How well do first-principles methods describe Cu2Se (P21/c)?

Formation energy: calculated: r2SCAN+rVV10 -0.124 eV/atom; r²SCAN -0.133 eV/atom | lab: -65.7 kJ/mol, or -0.227 eV/atom (formation enthalpy, powder, 298.15 K, EMF)